DFT results

We ran PBEsol on GeSi3C3Sn (Pm) and found that its bulk modulus is 144 GPa. When BaWS4 (I41/amd) is calculated with PET-MAD-S 1.6 (machine-learned potential), the stiffness matrix element C44 is 9.11 GPa, the Poisson's ratio νH in the Hill approximation is 0.347, the polycrystalline P-wave velocity is 3.193 km/s, the S-wave velocity of the polycrystalline material is 1.548 km/s and the Debye temperature from elastic wave velocities is 162.8 K. We ran PBEsol on Cs2AuBi (Cmcm) (remark: doubtful) and found that its total (electronic + ionic) dielectric constant is 13.7. When Zr2RuZn (P4/mmm) (on the lattice of Ti2RuZn) is calculated with PBEsol, the basal-plane resistivity scaling figure of merit (ρ0λ) is 12.04 10⁻¹⁶ Ω m² and the product of resistivity and electron mean free path along the c direction is 15.10 10⁻¹⁶ Ω m². We ran SevenNet-l3i5 (machine-learned potential) on SrRuIrS6 (P312) and found that its V/N is 19.7 Å^3/atom. We ran r2SCAN on Ta3Ru (Fm-3m) and found that its mass density is 16.03 g/cm^3, its avg. NN distance rNN is 2.788 Å, its a-axis length is 6.438 Å and its average distance from the Ta site to its 8 nearest neighbors is 2.788 Å. We ran r2SCAN on SrSi2 (P63mc) and found that its ΔEf is -0.40 eV/atom. When SrSi2 (I41/amd) is measured, the formation enthalpy is -120.9 kJ/mol (298 K, Knudsen effusion mass spectrometry and weight loss). We ran LDA on GaAlP2 (P21/m) and found that its V/N is 20.1 Å^3/atom. We ran DD-RSH-CAM+SOC on SnHg2MgTe4 (I-4) and found that its calculated minimum direct energy gap is 1.526 eV. When Mg5SSe4 (Immm) (uniaxial strain ∥ [010]: +1.2%) is calculated with AK13, the calculated energy gap is 3.40 eV. We ran EAM (force field) on AgAl7 (Pmmm) and found that its V/N is 16.6 Å^3/atom. We ran r2SCAN on IrAuIn2 (Pmmm) and found that its ΔEf is -0.10 eV/atom.